According to MACE-MPA-0 (machine-learned potential), C5GePb5Sn [Cm, No. 8] has a formation energy per atom of 1.18 eV/atom.
At the SCAN level, Al3As2P [Cc, No. 9] (remark: doubtful: it includes the strain energy of another functional's geometry) shows a formation energy per atom of -0.65 eV/atom.
At the vdW-DF-cx level, CuO2Sn [P4/nmm, No. 129] shows a formation energy per atom of -0.91 eV/atom.
According to DFT (PBE), Al4Cu2Ni3Pt [P3m1, No. 156] has a formation energy per atom of -0.41 eV/atom.
At the MACE-MPA-0 (machine-learned potential) level, ordered Ga0.5Al0.5As0.75Sb0.25 [Pm, No. 6] shows a formation energy per atom of -0.35 eV/atom.
At the DFT (PBEsol) level, AlCTa2 MAX phase shows a formation energy per atom of -0.58 eV/atom.
At the DFT (PBEsol) level, CaHfNbO6Sr [I-4, No. 82] shows a formation energy per atom of -3.17 eV/atom.
According to DFT (PBEsol), Ba2H3NSe6 [P-62m, No. 189] has a formation energy per atom of -0.50 eV/atom.
At the SevenNet-l3i5 (machine-learned potential) level, ordered InP0.625As0.375 [Pm, No. 6] shows a formation energy per atom of -0.23 eV/atom.
According to DFT (PBEsol), C2N3Nb4Zr [R3m, No. 160] has a formation energy per atom of -1.11 eV/atom.
According to r2SCAN+D3(BJ), CdGa2Bi2 [Cmmm] has a formation energy per atom of 0.22 eV/atom.
According to r2SCAN meta-GGA, ordered Si2.5Ge0.5N4 [Pm, No. 6] (remark: doubtful) has a formation energy per atom of -1.13 eV/atom.
At the MACE-MPA-0 (machine-learned potential) level, C3Nb2SiTa2 [R3m, No. 160] shows a formation energy per atom of -0.53 eV/atom.
According to DFT (PBE), GaLu3O6 [R3, No. 146] has a formation energy per atom of -3.03 eV/atom.
At the PW91 level, barium zirconium sulfide [P3m1, No. 156] (remark: doubtful: it includes the strain energy of another functional's geometry) shows a formation energy per atom of -1.64 eV/atom.
According to DFT (PBE), cubic cesium germanium iodide [Pm-3m, No. 221] (remark: doubtful: it includes the strain energy of another functional's geometry) has a formation energy per atom of -0.93 eV/atom.
At the PET-OMAD-S (machine-learned potential) level, CSiTaV [R3m, No. 160] shows a formation energy per atom of -0.50 eV/atom.
At the SevenNet-l3i5+D3(BJ) (machine-learned potential) level, Ba3HfO9Ti2 [P4mm, No. 99] (remark: doubtful) shows a formation energy per atom of -3.27 eV/atom.
When Si3N4 (P63) is measured, the formation enthalpy is -828 kJ/mol (powder, 298.15 K, fluorine combustion calorimetry). According to DFT (PBE), willemite-II silicon nitride [I-43d, No. 220] (remark: doubtful: it includes the strain energy of another functional's geometry) has a formation energy per atom of -0.99 eV/atom.
At the TPSS level, BiGe2Sb3Te8 [R3m, No. 160] (remark: doubtful: it includes the strain energy of another functional's geometry) shows a formation energy per atom of -0.13 eV/atom.
According to r2SCAN meta-GGA, HfSi4TaTi2 [Pmmm, No. 47] has a formation energy per atom of -0.42 eV/atom.
At the PBE+D3(BJ) level, Nb2S6Sn [P-3m1, No. 164] shows a formation energy per atom of -0.90 eV/atom.
At the DFT (PBE) level, ZrWMnOs [I-4m2] shows a formation energy per atom of -0.07 eV/atom.
At the PET-MAD-S 1.6 (machine-learned potential) level, CdHgAsBr [R3m] shows a formation energy per atom of -0.34 eV/atom.